* rock-salt SrS in Fm-3m: GW (G0W0 from PBE) theoretical band gap 3.89 eV [expt.: band gap 4.1 eV]
* LaScO3 in P-6m2, on the lattice of LaYO3: DFT-LDA theoretical smallest direct gap 1.762 eV [expt.: unstrained LaScO3 (Pnma): band gap 6.0 eV (onset of optical conductivity)]
* fluorite CdF2 in Fm-3m: GGA-PBEsol (remark: without LO-TO splitting) highest zone-center phonon 301 cm-1 [expt.: highest zone-centre phonon 315 cm⁻¹ (300 K, Raman scattering)]
* LiRhIn2 in Fm-3m: DFT-LDA volume 15.9 Å³/atom
* C54 TiSi2 in Fddd: GGA-PBEsol lattice constant a 4.762 Å, lattice constant b 8.182 Å, lattice constant c 8.496 Å, density 4.175 g/cm³, mean distance to the nearest neighbour 2.523 Å, shortest distance from Ti to its first shell of neighbours 2.535 Å [expt.: a = 4.8, b = 8.27, c = 8.55 Å (quoted from Rosenkranz and Frommeyer, on the paper's own axes), density 4.043 g/cm³]
* fcc Cu, +2.25% biaxial strain in the (001) plane, other dimensions held: GGA-PBE resistivity times mean free path, ρλ (in the basal plane) 6.949 10⁻¹⁶ Ω m², resistivity times mean free path, ρλ (along c) 7.038 10⁻¹⁶ Ω m², energy relative to the unstrained cell 10.11 meV/atom, mean in-plane stress, positive in tension 5.716 GPa
* CaF2-type PtGa2: GGA-PBEsol bulk modulus 129 GPa
* K3NaBr4 in Pm-3m: GGA-PBEsol volume 33.3 Å³/atom
* antifluorite Na2S in Fm-3m, +1% biaxial strain in the (001) plane: GGA-PBEsol density 1.864 g/cm³, mean distance to the nearest neighbour 2.826 Å, shortest distance from S to its first shell of neighbours 2.826 Å, longest distance from S to its first shell of neighbours 2.826 Å, strain normal to the (001) plane -0.590 % [expt.: unstrained Na2S (Fm-3m): density 1.86 g/cm³ (printed as specific gravity)]
* Pt2Si in I4/mmm, +2.25% uniaxial strain along [100]: CHGNet 0.3.0 (machine-learned potential) (remark: doubtful) energy relative to the unstrained cell 2.171 meV/atom, uniaxial stress, positive in tension 1.739 GPa
* TiTaZrAl5 in P4/mmm: PET-OMAD-S (machine-learned potential) (remark: without LO-TO splitting) highest zone-center phonon 314 cm-1
* chalcopyrite LiGaTe2 in I-42d: PET-OMAD-S (machine-learned potential) bulk modulus 28 GPa
* alpha-CuGaO2, +1% biaxial strain in the (0001) plane: PET-OMAD-S (machine-learned potential) mean lattice thermal conductivity at 300 K 13.98 W/(m K), lattice thermal conductivity across the c axis at 300 K 10.55 W/(m K), lattice thermal conductivity along the c axis at 300 K 20.85 W/(m K), mean lattice thermal conductivity at 300 K with a single isotope of each element 14.17 W/(m K)
* rock-salt LaS, +2% biaxial strain in the (001) plane: r²SCAN density of states within about 0.2 eV of the Fermi level 0.588 states/eV per atom, mean Fermi velocity 6.829 10⁵ m/s, Drude plasma energy (mean over directions) 5.638 eV, Drude plasma energy (in the basal plane) 5.545 eV, Drude plasma energy (along c) 5.818 eV, resistivity times mean free path, ρλ (mean over directions) 11.69 10⁻¹⁶ Ω m²
* ordered Hf0.75Zr0.25N in P4/mmm: PET-OMAD-S (machine-learned potential) shear modulus (Hill average) 151.8 GPa, Young's modulus (Hill average) 381.4 GPa, elastic constant C11 451.8 GPa, elastic constant C12 226.8 GPa, elastic constant C13 104.6 GPa, elastic constant C33 577.0 GPa
* Hf2Ge in I4/mcm, -1.2% biaxial strain in the (001) plane: GGA-PBEsol energy relative to the unstrained cell 5.310 meV/atom, mean in-plane stress, positive in tension -3.801 GPa
* 4H-Ag in P63/mmc: GGA-PBEsol volume 16.7 Å³/atom [expt.: volume 18.04 Å³/atom (diffraction)]
* cubic BP, -1.2% biaxial strain in the (001) plane: DFT-LDA hole mass (harmonic mean over directions) 0.280 m_e
* alpha-Ti in P6_3/mmc, at 12 GPa: GGA-PBEsol density of states within about 0.2 eV of the Fermi level 0.984 states/eV per atom, Drude plasma energy (mean over directions) 4.233 eV, Drude plasma energy (in the basal plane) 4.165 eV, Drude plasma energy (along c) 4.367 eV, resistivity times mean free path, ρλ (mean over directions) 10.62 10⁻¹⁶ Ω m², resistivity times mean free path, ρλ (in the basal plane) 11.84 10⁻¹⁶ Ω m² [expt.: Ti (P63/mmc) at ambient pressure: plasma energy 2.52 eV (Drude fit by eye to infrared optical constants)]
* KTaO3 in Pm-3m, -3.6% biaxial strain in the (001) plane, other dimensions held: HSE06@PBE theoretical band gap 4.05 eV [expt.: unstrained KTaO3 (perovskite, Pm-3m): band gap 3.6 eV]
* gray antimony (Sb): GGA-PBEsol Drude plasma energy (in the basal plane) 2.734 eV, Drude plasma energy (along c) 1.932 eV, resistivity times mean free path, ρλ (mean over directions) 72.66 10⁻¹⁶ Ω m², resistivity times mean free path, ρλ (in the basal plane) 62.61 10⁻¹⁶ Ω m², resistivity times mean free path, ρλ (along c) 107.0 10⁻¹⁶ Ω m²
* AlB2-type TaB2 in P6/mmm: PW91+SOC density of states within about 0.2 eV of the Fermi level 0.340 states/eV per atom, mean Fermi velocity 8.433 10⁵ m/s
* ordered Mg0.5Zn0.5O in R-3m, +4.5% biaxial strain in the (0001) plane, other dimensions held: GGA-PBEsol energy relative to the unstrained cell 43.11 meV/atom, mean in-plane stress, positive in tension 15.47 GPa
* fcc Ir in Fm-3m: r²SCAN density of states within about 0.2 eV of the Fermi level 0.877 states/eV per atom, mean Fermi velocity 8.173 10⁵ m/s, Drude plasma energy (mean over directions) 10.80 eV, resistivity times mean free path, ρλ (mean over directions) 3.732 10⁻¹⁶ Ω m² [expt.: Ir (Fm-3m): product of resistivity and mean free path 3.8 10⁻¹⁶ Ω m² (film, 295 K, by Fuchs' model, Fuchs-Sondheimer fit of resistivity against thickness)]